Crystal, Symmetry, System, expt., Theory, Remark, Incompressibility [GPa]
IrNi₆Cu, "P4/mmm, tetragonal", -, -, SevenNet-0 (machine-learned potential), -, 231
In4Ga3AlSb8, P-4m2, -, -, PET-OMat-S (machine-learned potential), -, 40
HfTi₂P₄, "Immm, orthorhombic", -, -, MACE-MPA-0 (machine-learned potential), -, 138
Na₂Zn₂GeSn, "P6̄m2, hexagonal", -, -, r²SCAN, -, 33
Ga3As2Se, P-3m1, -, -, SevenNet-l3i5 (machine-learned potential), -, 61
CoPt6In, P4/mmm, -, -, GGA-PBEsol, not the ground state, 244
Sc2TiLaO6, R3, -, -, MACE-MPA-0 (machine-learned potential), -, 134
Ba₆MgAu, "I4/mmm, tetragonal", -, -, PET-OMat-S (machine-learned potential), -, 11
Na2SiS3, Cmc21, -, -, PET-MAD-S 1.6 (machine-learned potential), -, 32
Ag₄Pb, "R3̄m, rhombohedral", -, -, MACE-MPA-0 (machine-learned potential), -, 55
Ti₃TaNb₂GeSi₂, "Cm, monoclinic", -, -, PET-OMAD-S (machine-learned potential), -, 164
RbPbBi, P63mc, on the lattice of RbSnBi, -, GGA-PBEsol, -, 22
Zn₃CuO, "Pm3̄m, cubic", -, -, BEEF-vdW, -, 81
WFe₄, "I4/m, tetragonal", -, -, PET-OMat-S (machine-learned potential), -, 141
SrCaNi₂Al₆, "Amm2, orthorhombic", -, -, PET-OMat-S (machine-learned potential), -, 70
ordered Sn₀.₂Si₀.₈, "Imm2, orthorhombic", -, -, r²SCAN, -, 82
Ga3AlAsBi3, Pmm2, -, -, r²SCAN, -, 49
LaPtAlO₆, "P312, trigonal", -, -, MACE-MPA-0 (machine-learned potential), -, 130
SrPdFeAl₅, "Imm2, orthorhombic", -, -, r²SCAN, -, 74
Ni₄Ag₃, "I4/mmm, tetragonal", -, -, r²SCAN, -, 145
Nb₆Mg₃Ag, "Amm2, orthorhombic", -, -, GGA-PBEsol, -, 97
face-centered cubic Ir, -, -, bulk modulus = 355 GPa, GGA-PBEsol, -, 388
BaAuSn, Pnma, -, -, GGA-PBEsol, -, 51
Ca₂Pd₄As₃Sb, "P4̄m2, tetragonal", -, -, PET-OMat-S (machine-learned potential), -, 85
Cu₄Si₂TeSe₅, "Cm, monoclinic", -, -, GGA-PBEsol, -, 72
Ba₂RuCdO₆, "Fm3̄m, cubic", -, -, MACE-MPA-0 (machine-learned potential), -, 109
Mg5RhCu, P4/mmm, on the lattice of Mg5RhAg, -, AM05, -, 50
ScAgIn₂, "Fm3̄m, cubic", -, -, GGA-PBEsol, -, 75
LiZrCoSi, "F4̄3m, cubic", -, -, GGA-PBEsol, -, 152
CdSb₂, "P3̄m1, trigonal", -, -, r²SCAN, -, 44
NiAs-type PtSn, "P6₃/mmc, hexagonal", -, -, PET-OMat-S (machine-learned potential), -, 121
Cu₆Hf₂TiAs₆, "P3̄1m, trigonal", -, -, PET-MAD-S 1.6 (machine-learned potential), -, 112